* Zn4PtO5 in P42/mmc: r²SCAN ΔHf -1.4 eV per atom
* AuCdSb in F-43m: r²SCAN ΔHf -0.1 eV per atom
* TlReO4 in P213, no spin: r²SCAN ΔHf -1.6 eV per atom
* Al4Sb2O9 in P321: r²SCAN ΔHf -2.7 eV per atom
* PbThSe in P4/nmm: PBEsol ΔHf -1.1 eV per atom
* TlGeCl3 in R3c: r2SCAN+rVV10 ΔHf -1.1 eV per atom
* NaLiAs2 in P21/c: r²SCAN ΔHf -0.5 eV per atom
* HgZnCr2O8 in C2/m: r2SCAN+rVV10 ΔHf -1.6 eV per atom
* CaZnBr4 in I41/a: r2SCAN+rVV10 ΔHf -1.6 eV per atom
* MgCdS2 in R-3m: HSE06 ΔHf -1.1 eV per atom
* Sb2O2(SO4) in P21212: r2SCAN+D4 ΔHf -1.5 eV per atom
* Na4In2H in Cmmm: r2SCAN+rVV10 ΔHf -0.2 eV per atom
* Ba2RhO4 in I4/mmm: PBEsol ΔHf -2.0 eV per atom
* Bi2TiMoO8 in C2: HSE06 ΔHf -1.9 eV per atom
* CsCl-type ScRh: r²SCAN ΔHf -1.1 eV per atom; vs expt.: formation enthalpy = -189 kJ/mol, or -0.979 eV/atom
* LiSr(CO3)F in P-6: r²SCAN ΔHf -2.6 eV per atom
* RbAgF6 in R-3: r²SCAN ΔHf -1.5 eV per atom
* Cs2AgSnBr4Cl2 in I4/mmm: r²SCAN ΔHf -1.4 eV per atom
* SrPd2Ag3 in Amm2: r²SCAN ΔHf -0.3 eV per atom
* PrSn3 in Pm-3m: r²SCAN ΔHf -0.5 eV per atom; vs expt.: formation enthalpy = -55.94 kcal/mol (AuCu3 type, 298 K, DTA)
* PNS2 in C2: r2SCAN+rVV10 ΔHf -0.1 eV per atom
* Cs2AlBS4 in Fddd: r2SCAN+rVV10 ΔHf -1.3 eV per atom
* GeI2 in R-3m: r2SCAN+D4 ΔHf -0.3 eV per atom; vs expt.: GeI2 (P-3m1): formation enthalpy = -88.002 kJ/mol (298 K)
* Mg2V3CN4 in R-3m: r²SCAN ΔHf -1.0 eV per atom